DFT results

Crystal & Space group & Case & Method & Remark & V/N [A^3/atom] & lab value \\
\hline
cubic YGa$_{3}$ & Pm$\bar{3}$m & - & LDA & - & 18 & - \\
4H-Ge & P63/mmc & - & GFN1-xTB (tight binding) & - & 24 & Ge (Fd-3m): volume 22.64 Å³/atom (298 K, diffraction) \\
trigonal SnV$_{2}$S$_{5}$Te & P3m1 & - & vdW-DF2 & - & 23 & - \\
trigonal Pb$_{7}$SiC$_{4}$ & P3m1 & - & r²SCAN+rVV10 & - & 24 & - \\
C2H6Cl5TaTe & Cmc21 & - & MACE-MPA-0+D3(BJ) (machine-learned potential) & - & 18 & volume 17.25 Å³/atom (100 K, diffraction) \\
monoclinic ordered CdS$_{0.75}$Se$_{0.25}$ & Pc & - & PET-OMat-S (machine-learned potential) & - & 27 & - \\
tetragonal ScTi$_{2}$Cr$_{3}$ & P4/mmm & +2.4% biaxial strain parallel to (001) & PBEsol & doubtful & 15 & - \\
In2Al5As4Sb3 & R3m & +1.5% uniaxial strain along [0001] & r2SCAN & - & 27 & - \\
GeH3Cl & Cmc21 & - & LDA & - & 13 & - \\
tetragonal Fe$_{6}$TlSn & P4/mmm & nonmagnetic calculation & PBEsol & - & 12 & - \\
Cs2AuAs & Cmcm & - & PBEsol+D3(BJ) & doubtful: it relaxed to a cell whose proportions differ from the given one's by over 8% & 31 & - \\
tetragonal Hf$_{2}$Ir$_{2}$CoNiAl$_{2}$ & P$\bar{4}$m2 & uniaxial strain ε = +1% along [100] & PBEsol & - & 15 & - \\